Simulation summary

YTa<sub>2</sub>Ge<sub>2</sub> [I4/mmm, No. 139] by MACE-MPA-0 (machine-learned potential) -> mean atomic volume 19.7 Å3/atom
BiSbSe<sub>3</sub> [Pmn2<sub>1</sub>, No. 31] by DFT (LDA) (remark: doubtful: it includes the strain energy of another functional's geometry) -> E<sub>form</sub> -0.24 eV/atom
TiIr [P4/mmm] by HISS -> calculated VBM–CBM gap 0.00 eV; vs experiment: TiIr (phase not stated): band gap 0 eV (a metal, no gap)
fluorite-type SrF<sub>2</sub> by DFT-r2SCAN -> mean atomic volume 16.2 Å3/atom; vs experiment: volume 15.54 Å³/atom (diffraction)
Li<sub>2</sub>TaNbO<sub>6</sub> [Amm2, No. 38], ε<sub>biax</sub> = -0.5% in the (001) plane by DFT-r2SCAN -> lowest Γ-point phonon frequency excluding acoustic modes (imaginary reported as negative) 56.47 1/cm
NbP [Pnma, No. 62], same cell size and shape as WP by DFT-HSE06 -> electronic density of states near the Fermi level (within about 0.2 eV) 0.242 states/eV per atom
Ba<sub>2</sub>GaO<sub>3</sub>Br [P4/nmm, No. 129] by PBEsol+D3(BJ) (remark: doubtful: it includes the strain energy of another functional's geometry) -> E<sub>form</sub> -2.66 eV/atom
Cd<sub>2</sub>SeTe [R3m, No. 160], +1% [0001] uniaxial strain by DFT-PBEsol -> strain-induced change in total energy 0.519 meV/atom, uniaxial normal stress (compression negative) 0.548 GPa